SnC (No. 186) by r2SCAN => a 3.569 angstrom, c lattice constant 11.67 angstrom, mass per unit volume 6.746 g cm⁻³, mean nearest-neighbour distance 2.185 angstrom
2H-WTe2 (No. 194), -4.5% biaxial strain in the (0001) plane by rev-vdW-DF2 => a 3.390 angstrom, c lattice constant 14.45 angstrom, mass per unit volume 10.14 g cm⁻³, mean nearest-neighbour distance 2.722 angstrom, shortest W–neighbor distance in the first coordination shell 2.722 angstrom, maximum first-shell W–neighbour separation r_max 2.722 angstrom [expt.: unstrained WTe2 (Pmn21): density 9.43 g/cm³]
YScTi2O7 (No. 5), +2% uniaxial strain along [100] by PBEsol => a 6.642 angstrom, b-axis length 8.969 angstrom, c lattice constant 5.152 angstrom, mass per unit volume 3.753 g cm⁻³, mean nearest-neighbour distance 1.887 angstrom, shortest Sc–neighbor distance in the first coordination shell 2.083 angstrom
CaMgZn4As4 (P2/m) by PBEsol => a 6.799 angstrom, b-axis length 4.085 angstrom, c lattice constant 7.040 angstrom, mass per unit volume 5.313 g cm⁻³, mean nearest-neighbour distance 2.564 angstrom, conventional-cell β 90.38 deg
HfZrO4 (P-4m2), +1.6% uniaxial strain along [110] by PBEsol => a 3.591 angstrom, c lattice constant 5.143 angstrom, mass per unit volume 8.357 g cm⁻³, mean nearest-neighbour distance 2.072 angstrom, shortest Zr–neighbor distance in the first coordination shell 2.078 angstrom, maximum first-shell Zr–neighbour separation r_max 2.078 angstrom
Cu3Au-type PtCu3, at 7.5 GPa by PBE => a 3.680 angstrom, mass per unit volume 12.86 g cm⁻³, mean nearest-neighbour distance 2.602 angstrom, shortest Pt–neighbor distance in the first coordination shell 2.602 angstrom, maximum first-shell Pt–neighbour separation r_max 2.602 angstrom, relative volume change -3.962 % [expt.: PtCu3 (ordered Cu3Au type, Pm-3m) at ambient pressure: a = 3.682 Å]
PbSnSTe (No. 123), at 1 GPa by r2SCAN => a 4.387 angstrom, c lattice constant 6.146 angstrom, mass per unit volume 6.819 g cm⁻³, mean nearest-neighbour distance 3.073 angstrom, shortest Sn–neighbor distance in the first coordination shell 3.073 angstrom, maximum first-shell Sn–neighbour separation r_max 3.102 angstrom
PbGe3Se4 (No. 6) by r2SCAN+rVV10 => a 4.531 angstrom, b-axis length 3.918 angstrom, c lattice constant 11.21 angstrom, mass per unit volume 6.184 g cm⁻³, mean nearest-neighbour distance 2.585 angstrom, conventional-cell β 90.04 deg
CsCNS (No. 62), +0.5% biaxial strain in the (001) plane by PBEsol => a 7.971 angstrom, b-axis length 6.263 angstrom, c lattice constant 8.225 angstrom, mass per unit volume 3.090 g cm⁻³, mean nearest-neighbour distance 1.784 angstrom, shortest Cs–neighbor distance in the first coordination shell 3.123 angstrom [expt.: CsCNS (Pnma): a = 7.978, b = 6.332, c = 8.332 Å (diffraction, on the paper's own axes); unstrained CsCNS (orthorhombic, Pnma): density 2.98 g/cm³]
SrZn2As2 (No. 164) by r2SCAN => a 4.218 angstrom, c lattice constant 7.283 angstrom, mass per unit volume 5.449 g cm⁻³, mean nearest-neighbour distance 2.660 angstrom [expt.: a = 4.223, c = 7.268 Å (powder X-ray diffraction)]
BaCaTi2O6 (No. 99), +1.5% biaxial strain in the (001) plane by PBE => a 3.950 angstrom, c lattice constant 8.191 angstrom, mass per unit volume 4.797 g cm⁻³, mean nearest-neighbour distance 2.051 angstrom, shortest Ba–neighbor distance in the first coordination shell 2.783 angstrom, maximum first-shell Ba–neighbour separation r_max 2.808 angstrom
elpasolite Cs2LiLaCl6 (No. 225) by r2SCAN => a 10.73 angstrom, mass per unit volume 3.360 g cm⁻³, mean nearest-neighbour distance 2.850 angstrom [expt.: a = 10.724 Å (elpasolite (cubic K2NaAlF6 type), powder X-ray diffraction); Cs2LiLaCl6 (elpasolite, Fm-3m): density 3.3 g/cm³ (single crystal, Ce-doped)]
PdTaNbSe6 (No. 8), -0.75% biaxial strain in the (001) plane by r2SCAN+rVV10 => a 12.52 angstrom, b-axis length 3.357 angstrom, c lattice constant 10.49 angstrom, mass per unit volume 7.172 g cm⁻³, mean nearest-neighbour distance 2.526 angstrom, shortest Ta–neighbor distance in the first coordination shell 2.595 angstrom
cinnabar-type HgTe by PBEsol => a 4.518 angstrom, c lattice constant 10.17 angstrom, mass per unit volume 9.095 g cm⁻³, mean nearest-neighbour distance 2.743 angstrom [expt.: HgTe (zincblende, F-43m): density 8.21 g/cm³]
MgCdSn2O6 (No. 8), -1% uniaxial strain along [100] by PBE => a 11.70 angstrom, b-axis length 3.272 angstrom, c lattice constant 7.439 angstrom, mass per unit volume 5.732 g cm⁻³, mean nearest-neighbour distance 2.053 angstrom, shortest O–neighbor distance in the first coordination shell 1.996 angstrom
Cd5Al3 (Amm2), -1% biaxial strain in the (001) plane by PBEsol => a 5.133 angstrom, b-axis length 5.622 angstrom, c lattice constant 10.98 angstrom, mass per unit volume 6.741 g cm⁻³, mean nearest-neighbour distance 2.785 angstrom, shortest Cd–neighbor distance in the first coordination shell 2.810 angstrom
Ta6O (No. 12), -1% biaxial strain in the (001) plane by PBEsol => a 4.801 angstrom, b-axis length 9.495 angstrom, c lattice constant 4.894 angstrom, mass per unit volume 16.49 g cm⁻³, mean nearest-neighbour distance 2.157 angstrom, shortest Ta–neighbor distance in the first coordination shell 2.051 angstrom
half-Heusler LuPtBi by PBEsol => a 6.578 angstrom, mass per unit volume 13.51 g cm⁻³, mean nearest-neighbour distance 2.848 angstrom [expt.: a = 6.578 Å (single crystal, X-ray diffraction)]
TaN (No. 189), -1% biaxial strain in the (0001) plane by PBEsol => a 5.132 angstrom, c lattice constant 2.912 angstrom, mass per unit volume 14.62 g cm⁻³, mean nearest-neighbour distance 2.066 angstrom, shortest N–neighbor distance in the first coordination shell 2.026 angstrom, maximum first-shell N–neighbour separation r_max 2.146 angstrom [expt.: unstrained TaN (hexagonal, P-62m): density 14.1 g/cm³ (directly measured, not X-ray density); unstrained TaN (ε, hexagonal, P-62m): a = 5.191, c = 2.906 Å]
SnGeTe2 (P4/mmm) by PBEsol => a 4.309 angstrom, c lattice constant 6.098 angstrom, mass per unit volume 6.548 g cm⁻³, mean nearest-neighbour distance 3.047 angstrom
Ta3VO10 (No. 6) by LDA => a 6.584 angstrom, c lattice constant 7.561 angstrom, mass per unit volume 6.906 g cm⁻³, conventional-cell β 103.4 deg
W4S5Se3 (No. 156), -1% biaxial strain in the (0001) plane by PBE+D3(BJ) => a 3.165 angstrom, c lattice constant 24.83 angstrom, mass per unit volume 8.732 g cm⁻³, mean nearest-neighbour distance 2.445 angstrom, shortest Se–neighbor distance in the first coordination shell 2.515 angstrom, maximum first-shell Se–neighbour separation r_max 2.522 angstrom
MnFeCo3Ni3 (Pmmm) by LDA => a 3.397 angstrom, b-axis length 3.470 angstrom, c lattice constant 6.824 angstrom, mass per unit volume 9.569 g cm⁻³, mean nearest-neighbour distance 2.403 angstrom
GeI2, sheet by PBEsol => a 4.194 angstrom, mean nearest-neighbour distance 2.977 angstrom, thickness between the outermost atoms 3.464 angstrom